B1 hafnium nitride
functional: rev-vdW-DF2
Poisson's ratio (Hill average): 0.254
longitudinal speed of sound in a polycrystal: 6.031 km/s
transverse speed of sound in a polycrystal: 3.463 km/s
elastic Debye temperature: 507.2 K
measured: Poisson's ratio = 0.28 (sound velocity), Debye temperature = 421 K (calorimetric)

cubic ThBi<sub>3</sub> [Pm-3m, no. 221]
functional: PET-OMat-S (machine-learned potential)
Poisson's ratio (Hill average): 0.383
longitudinal speed of sound in a polycrystal: 2.614 km/s
transverse speed of sound in a polycrystal: 1.140 km/s
elastic Debye temperature: 122.2 K